First-principles data

compound  space group  system  functional  remark  result  experimental value
Os2Si2Th  I4/mmm  uniaxial strain ε = -1.5% along [001]  SevenNet-0 (machine-learned potential)  -  lowest optical phonon at the zone centre (negative if imaginary) 58.44 cm⁻¹  -
KAgO2  Cmcm  -  PET-MAD-S 1.6+D3(BJ) (machine-learned potential)  doubtful: it relaxed to a cell whose proportions differ from the given one's by over 8%  volume 17.7 Å³ per atom  -
O6Si2Sn  C222  at p = 7.5 GPa  PBE  -  calculated band gap 3.32 eV  -
zinc-blende HgSe  -  -  LDA  -  volume 28.2 Å³ per atom  volume 28.15 Å³/atom (diffraction)